Q: What does r2SCAN give for Mg3Zn5O8 (Pm)?
A: The lattice constant a is 7.640 Å, the lattice constant b is 3.256 Å, the lattice constant c is 7.642 Å, the density is 4.628 g/cm³, the mean distance to the nearest neighbour is 1.967 Å and the β of the conventional cell is 94.83 °.

Q: What does PBE+D3(BJ) give for ScAl2BN4 (Amm2) (constrained to the GaAl2BN4 lattice) (remark: doubtful: the gap is so narrow that the bands may be crossed or inverted)?
A: The calculated band gap is 0.08 eV.

Task: estimate the PBEsol result for B11 TiCu.
Answer: volume 13.8 Å³ per atom
Experiment gives it a volume of 14.22 Å³/atom (diffraction).

Q: What does PET-MAD-S 1.6 (machine-learned potential) give for rock salt TiC (at 8 GPa)?
A: The volume is 9.9 Å³ per atom.
In the lab, TiC (Fm-3m) at ambient pressure shows a volume of 10.13 Å³/atom (diffraction).

Task: estimate the PBE result for LuAlO3 (C2/m) (at 4 GPa).
Answer: lattice constant a 11.23 Å, lattice constant b 3.109 Å, lattice constant c 6.726 Å, density 7.292 g/cm³, mean distance to the nearest neighbour 1.951 Å and shortest distance from O to its first shell of neighbours 1.780 Å
As measured, LuAlO3 (perovskite, Pnma) at ambient pressure has a density of 8.3 g/cm³ (single crystal, Ce-activated).

Q: What does PET-OMat-S (machine-learned potential) give for RbCsPtI6 (F-43m)?
A: The volume is 43.8 Å³ per atom.

Task: estimate the CHGNet 0.3.0+D3(BJ) (machine-learned potential) result for zinc blende SiGe (remark: without LO-TO splitting).
Answer: highest zone-center phonon frequency 278 cm⁻¹
In experiments on Si0.5Ge0.5 (diamond-type random alloy, Fd-3m), the highest zone-centre phonon is 490 cm⁻¹ (film, 300 K, Raman scattering).

Task: estimate the SevenNet-0 (machine-learned potential) result for HfGeN2 (P4/mmm).
Answer: shear modulus (Hill average) 68.14 GPa, Young's modulus (Hill average) 186.0 GPa, elastic constant C11 332.1 GPa, elastic constant C12 194.3 GPa, elastic constant C13 155.0 GPa and elastic constant C33 395.4 GPa